Compound & Symmetry & Case & Theory & Volume [Å³/atom] & expt. \\
\hline
Zn5In2S8 (zinc indium sulfide) & I-4m2 & -1.6% uniaxial strain parallel to [110] & DFT-r2SCAN & 21.5 & - \\
intermetallic TiPdAu & I4mm & - & SevenNet-0 (machine-learned potential) & 16.4 & - \\
Al5NAs2Sb2 & R3m & - & MS1 & 23.1 & - \\
intermetallic Ir5Pt3Ni2 & Cm & ordering with Cm symmetry, 50% of pairs unlike & DFT-r2SCAN & 13.9 & - \\
intermetallic VNi & Pm-3m & - & SevenNet-0 (machine-learned potential) & 11.8 & - \\
intermetallic BaIrIn2 & Cmcm & biaxial ε_∥ = +1%, (001) plane & SevenNet-0 (machine-learned potential) & 27.1 & unstrained BaIrIn2 (Cmcm): volume = 25.71 Å³/atom (diffraction) \\
Ba4Hf3O10 (barium hafnium oxide) & I4/mmm & - & DFT-PBEsol & 15.1 & - \\
YScSe2O6F2 & Pm & - & DFT-PBEsol & 15.3 & - \\